First-principles data

HSE06 gives L12 Pd3Sn (+0.75% biaxial strain in the (111) plane) a volume of 16.2 Å³ per atom. Measurements on unstrained Pd3Sn (Pm-3m) find a volume of 15.61 Å³/atom (diffraction).
PBEsol predicts that tetragonal Ga2AlBAs4 in P-42m has a volume of 20.2 Å³ per atom.